{"compound": "monoclinic HfO2", "space_group": "P21/c", "method": "MACE-MPA-0+D3(BJ) (machine-learned potential)", "polycrystalline shear modulus in the Voigt-Reuss-Hill approximation [GPa]": 89.67, "VRH Young's modulus [GPa]": 233.1, "Voigt-Reuss-Hill Poisson ratio ν_VRH": 0.300, "speed of sound (longitudinal, polycrystalline) [km/s]": 5.579, "transverse sound velocity v_t of the polycrystalline aggregate [km/s]": 2.983, "Debye temperature (elastic) [K]": 438.7, "measured": "shear modulus 109.2 GPa (powder, sonic resonance at room temperature), Young's modulus 283.6 GPa (powder, sonic resonance at room temperature), Debye temperature 484 K (polycrystal, from elastic constants, from sonic-resonance elastic moduli); HfO2 (phase not stated): Poisson's ratio 0.2"}
{"compound": "BaI2", "space_group": "P-62m", "method": "DFT (r2SCAN)", "polycrystalline shear modulus in the Voigt-Reuss-Hill approximation [GPa]": 9.67, "VRH Young's modulus [GPa]": 25.55, "elastic stiffness c11 [GPa]": 36.74, "elastic stiffness c12 [GPa]": 21.65, "elastic stiffness c13 [GPa]": 17.26}
{"compound": "SrGa2P2", "space_group": "P63/mmc", "method": "DFT (PBE)", "polycrystalline shear modulus in the Voigt-Reuss-Hill approximation [GPa]": 44.37, "VRH Young's modulus [GPa]": 106.5, "elastic stiffness c11 [GPa]": 119.5, "elastic stiffness c12 [GPa]": 29.65, "elastic stiffness c13 [GPa]": 29.07}
{"compound": "NiWF6", "space_group": "R-3", "method": "DFT (PBE)", "remark": "doubtful", "polycrystalline shear modulus in the Voigt-Reuss-Hill approximation [GPa]": 21.42, "VRH Young's modulus [GPa]": 56.75, "elastic stiffness c11 [GPa]": 76.01, "elastic stiffness c12 [GPa]": 31.42, "elastic stiffness c13 [GPa]": 46.69, "elastic stiffness c33 [GPa]": 95.63}
{"compound": "B2NAs", "space_group": "P3m1", "method": "DFT-LDA", "polycrystalline shear modulus in the Voigt-Reuss-Hill approximation [GPa]": 139.1, "VRH Young's modulus [GPa]": 339.2, "elastic stiffness c11 [GPa]": 369.1, "elastic stiffness c12 [GPa]": 133.4, "elastic stiffness c13 [GPa]": 55.08, "elastic stiffness c33 [GPa]": 604.8}
{"compound": "Hf3Zr3Si2O16", "space_group": "C2", "method": "MACE-MPA-0+D3(BJ) (machine-learned potential)", "polycrystalline shear modulus in the Voigt-Reuss-Hill approximation [GPa]": 38.22, "VRH Young's modulus [GPa]": 108.4, "Voigt-Reuss-Hill Poisson ratio ν_VRH": 0.417, "speed of sound (longitudinal, polycrystalline) [km/s]": 6.121, "transverse sound velocity v_t of the polycrystalline aggregate [km/s]": 2.303, "Debye temperature (elastic) [K]": 352.4}
{"compound": "HfSi5N8", "space_group": "I-4", "method": "PET-OMat-S (machine-learned potential)", "polycrystalline shear modulus in the Voigt-Reuss-Hill approximation [GPa]": 62.54, "VRH Young's modulus [GPa]": 171.4, "elastic stiffness c11 [GPa]": 267.7, "elastic stiffness c12 [GPa]": 250.3, "elastic stiffness c13 [GPa]": 171.6, "elastic stiffness c33 [GPa]": 271.9}
{"compound": "Al4AsP3", "space_group": "P-43m", "method": "DFT-LDA", "polycrystalline shear modulus in the Voigt-Reuss-Hill approximation [GPa]": 45.92, "VRH Young's modulus [GPa]": 116.9, "elastic stiffness c11 [GPa]": 127.3, "elastic stiffness c12 [GPa]": 65.09, "elastic stiffness c44 [GPa]": 59.63}
{"compound": "ordered In0.75Al0.25Bi", "space_group": "P3m1", "method": "MACE-MPA-0+D3(BJ) (machine-learned potential)", "polycrystalline shear modulus in the Voigt-Reuss-Hill approximation [GPa]": 9.39, "VRH Young's modulus [GPa]": 26.08, "elastic stiffness c11 [GPa]": 49.33, "elastic stiffness c12 [GPa]": 33.88, "elastic stiffness c13 [GPa]": 30.21, "elastic stiffness c33 [GPa]": 66.62}
{"compound": "PbGe", "space_group": "F-43m", "system": "on the lattice of SnGe", "method": "PET-OMat-S (machine-learned potential)", "polycrystalline shear modulus in the Voigt-Reuss-Hill approximation [GPa]": 20.91, "VRH Young's modulus [GPa]": 56.31, "elastic stiffness c11 [GPa]": 77.68, "elastic stiffness c12 [GPa]": 52.88, "elastic stiffness c44 [GPa]": 29.68}
{"compound": "Sr2FeOsO6", "space_group": "Fm-3m", "method": "PET-OMat-S (machine-learned potential)", "polycrystalline shear modulus in the Voigt-Reuss-Hill approximation [GPa]": 77.76, "VRH Young's modulus [GPa]": 198.2, "elastic stiffness c11 [GPa]": 254.5, "elastic stiffness c12 [GPa]": 92.06, "elastic stiffness c44 [GPa]": 75.55, "Voigt-Reuss-Hill Poisson ratio ν_VRH": 0.274}
{"compound": "NiIn2SnO6", "space_group": "P-6m2", "method": "PET-OMat-S (machine-learned potential)", "polycrystalline shear modulus in the Voigt-Reuss-Hill approximation [GPa]": 20.98, "VRH Young's modulus [GPa]": 60.15, "elastic stiffness c11 [GPa]": 181.1, "elastic stiffness c12 [GPa]": 176.0, "elastic stiffness c13 [GPa]": 107.4, "elastic stiffness c33 [GPa]": 213.8}
{"compound": "PtPdCo2Ge4", "space_group": "Pm", "method": "PET-OMat-S (machine-learned potential)", "polycrystalline shear modulus in the Voigt-Reuss-Hill approximation [GPa]": 54.11, "VRH Young's modulus [GPa]": 143.8, "Voigt-Reuss-Hill Poisson ratio ν_VRH": 0.329, "speed of sound (longitudinal, polycrystalline) [km/s]": 4.660, "transverse sound velocity v_t of the polycrystalline aggregate [km/s]": 2.352, "Debye temperature (elastic) [K]": 317.9}
{"compound": "Co3Cu3Al2", "space_group": "Fmmm", "method": "MACE-MPA-0 (machine-learned potential)", "polycrystalline shear modulus in the Voigt-Reuss-Hill approximation [GPa]": 66.86, "VRH Young's modulus [GPa]": 174.9}
{"compound": "AlBNAs", "space_group": "P-6m2", "method": "PET-MAD-S 1.6+D3(BJ) (machine-learned potential)", "polycrystalline shear modulus in the Voigt-Reuss-Hill approximation [GPa]": 42.25, "VRH Young's modulus [GPa]": 107.3, "elastic stiffness c11 [GPa]": 410.1, "elastic stiffness c12 [GPa]": 145.8, "elastic stiffness c13 [GPa]": 1.08, "elastic stiffness c33 [GPa]": 31.32}
{"compound": "TiN (titanium nitride)", "system": "on the lattice of ZrN", "method": "PET-OMAD-S (machine-learned potential)", "polycrystalline shear modulus in the Voigt-Reuss-Hill approximation [GPa]": 83.25, "VRH Young's modulus [GPa]": 197.3, "elastic stiffness c11 [GPa]": 166.1, "elastic stiffness c12 [GPa]": 73.52, "elastic stiffness c44 [GPa]": 123.2, "Voigt-Reuss-Hill Poisson ratio ν_VRH": 0.185, "measured": "unstrained TiN (NaCl type, Fm-3m): Young's modulus 390 GPa; unstrained TiN (cubic, Fm-3m): shear modulus 192 GPa, Poisson's ratio 0.19"}
{"compound": "Pb2HfSnO6", "space_group": "C2/m", "method": "SevenNet-0+D3(BJ) (machine-learned potential)", "polycrystalline shear modulus in the Voigt-Reuss-Hill approximation [GPa]": 69.10, "VRH Young's modulus [GPa]": 181.3, "Voigt-Reuss-Hill Poisson ratio ν_VRH": 0.312, "speed of sound (longitudinal, polycrystalline) [km/s]": 5.101, "transverse sound velocity v_t of the polycrystalline aggregate [km/s]": 2.667, "Debye temperature (elastic) [K]": 370.3}
{"compound": "K4PtPd", "space_group": "R-3m", "method": "PET-OMat-S (machine-learned potential)", "polycrystalline shear modulus in the Voigt-Reuss-Hill approximation [GPa]": 4.86, "VRH Young's modulus [GPa]": 12.95, "elastic stiffness c11 [GPa]": 18.34, "elastic stiffness c12 [GPa]": 9.48, "elastic stiffness c13 [GPa]": 10.48, "elastic stiffness c33 [GPa]": 18.86}
{"compound": "SrPbTi2O6", "space_group": "Pmm2", "method": "MACE-MPA-0 (machine-learned potential)", "polycrystalline shear modulus in the Voigt-Reuss-Hill approximation [GPa]": 50.01, "VRH Young's modulus [GPa]": 124.2, "Voigt-Reuss-Hill Poisson ratio ν_VRH": 0.241, "speed of sound (longitudinal, polycrystalline) [km/s]": 4.831, "transverse sound velocity v_t of the polycrystalline aggregate [km/s]": 2.821, "Debye temperature (elastic) [K]": 397.6}
{"compound": "ordered GeTe0.75Se0.25", "space_group": "R3m", "method": "DFT (r2SCAN)", "polycrystalline shear modulus in the Voigt-Reuss-Hill approximation [GPa]": 22.46, "VRH Young's modulus [GPa]": 54.68, "elastic stiffness c11 [GPa]": 88.13, "elastic stiffness c12 [GPa]": 21.23, "elastic stiffness c13 [GPa]": 20.83}
{"compound": "FeAu2Ni4", "space_group": "R-3m", "method": "EAM (force field)", "polycrystalline shear modulus in the Voigt-Reuss-Hill approximation [GPa]": 40.57, "VRH Young's modulus [GPa]": 110.4, "elastic stiffness c11 [GPa]": 195.0, "elastic stiffness c12 [GPa]": 102.8, "elastic stiffness c13 [GPa]": 89.93, "elastic stiffness c33 [GPa]": 228.8}
{"compound": "Li3Sb", "space_group": "Fm-3m", "method": "rVV10", "polycrystalline shear modulus in the Voigt-Reuss-Hill approximation [GPa]": 24.76, "VRH Young's modulus [GPa]": 58.94, "elastic stiffness c11 [GPa]": 44.42, "elastic stiffness c12 [GPa]": 25.35, "elastic stiffness c44 [GPa]": 45.89}
{"compound": "PbSnS2", "space_group": "P4/mmm", "method": "DFT-LDA", "remark": "doubtful", "polycrystalline shear modulus in the Voigt-Reuss-Hill approximation [GPa]": 37.23, "VRH Young's modulus [GPa]": 93.75, "elastic stiffness c11 [GPa]": 112.1, "elastic stiffness c12 [GPa]": 66.52, "elastic stiffness c13 [GPa]": 15.36, "elastic stiffness c33 [GPa]": 164.9}
{"compound": "CrTaC2", "space_group": "R-3m", "method": "SevenNet-0 (machine-learned potential)", "polycrystalline shear modulus in the Voigt-Reuss-Hill approximation [GPa]": 93.23, "VRH Young's modulus [GPa]": 249.2, "elastic stiffness c11 [GPa]": 404.2, "elastic stiffness c12 [GPa]": 220.4, "elastic stiffness c13 [GPa]": 190.8, "elastic stiffness c33 [GPa]": 307.7}
{"compound": "NdGdV2O6", "space_group": "P4/mmm", "method": "MACE-MPA-0 (machine-learned potential)", "polycrystalline shear modulus in the Voigt-Reuss-Hill approximation [GPa]": 45.09, "VRH Young's modulus [GPa]": 125.2, "elastic stiffness c11 [GPa]": 281.6, "elastic stiffness c12 [GPa]": 141.3, "elastic stiffness c13 [GPa]": 137.9, "elastic stiffness c33 [GPa]": 284.2}
{"compound": "Sr2ZrTiO6", "space_group": "P4/mbm", "method": "rigid-ion Morse (force field)", "polycrystalline shear modulus in the Voigt-Reuss-Hill approximation [GPa]": 97.42, "VRH Young's modulus [GPa]": 243.8, "highest zone-center phonon frequency of the computed cell [cm⁻¹]": 948.9, "energy per atom referenced to the I4/m atomic arrangement [meV per atom]": 9.460, "Voigt-Reuss-Hill Poisson ratio ν_VRH": 0.252, "speed of sound (longitudinal, polycrystalline) [km/s]": 7.514}
{"compound": "SrPbHf2O6", "space_group": "P4/mmm", "method": "DFT (PBEsol)", "polycrystalline shear modulus in the Voigt-Reuss-Hill approximation [GPa]": 98.52, "VRH Young's modulus [GPa]": 249.6, "elastic stiffness c11 [GPa]": 364.1, "elastic stiffness c12 [GPa]": 85.59, "elastic stiffness c13 [GPa]": 85.17}
{"compound": "CaMgZn4As4", "space_group": "P2/m", "method": "PET-MAD-S 1.6+D3(BJ) (machine-learned potential)", "polycrystalline shear modulus in the Voigt-Reuss-Hill approximation [GPa]": 32.66, "VRH Young's modulus [GPa]": 84.07}
{"compound": "ordered In0.5Sc0.5N", "space_group": "Pna21", "method": "PET-OMAD-S (machine-learned potential)", "polycrystalline shear modulus in the Voigt-Reuss-Hill approximation [GPa]": 42.47, "VRH Young's modulus [GPa]": 115.5, "energy relative to the P3m1 phase [meV per atom]": -1.74, "Voigt-Reuss-Hill Poisson ratio ν_VRH": 0.359, "speed of sound (longitudinal, polycrystalline) [km/s]": 6.057, "transverse sound velocity v_t of the polycrystalline aggregate [km/s]": 2.838}
{"compound": "KYHf2O6", "space_group": "Fm-3m", "method": "MACE-MPA-0 (machine-learned potential)", "polycrystalline shear modulus in the Voigt-Reuss-Hill approximation [GPa]": 87.65, "VRH Young's modulus [GPa]": 223.2, "elastic stiffness c11 [GPa]": 335.5, "elastic stiffness c12 [GPa]": 78.04, "elastic stiffness c44 [GPa]": 67.47, "Voigt-Reuss-Hill Poisson ratio ν_VRH": 0.273}
{"compound": "GaP (gallium phosphide)", "method": "PET-OMAD-S (machine-learned potential)", "polycrystalline shear modulus in the Voigt-Reuss-Hill approximation [GPa]": 45.00, "VRH Young's modulus [GPa]": 113.3, "elastic stiffness c11 [GPa]": 118.9, "elastic stiffness c12 [GPa]": 58.16, "elastic stiffness c44 [GPa]": 58.56, "Voigt-Reuss-Hill Poisson ratio ν_VRH": 0.259, "measured": "shear modulus 56.5 GPa, Young's modulus 140 GPa, C11 142 GPa (cubic, single crystal, 298 K), C12 62.03 GPa, C44 70.5 GPa (single crystal, 298 K), Poisson's ratio 0.31 (single crystal)"}
{"compound": "TiTa2MoAl8", "space_group": "Imm2", "method": "PET-OMAD-S (machine-learned potential)", "polycrystalline shear modulus in the Voigt-Reuss-Hill approximation [GPa]": 65.02, "VRH Young's modulus [GPa]": 166.8}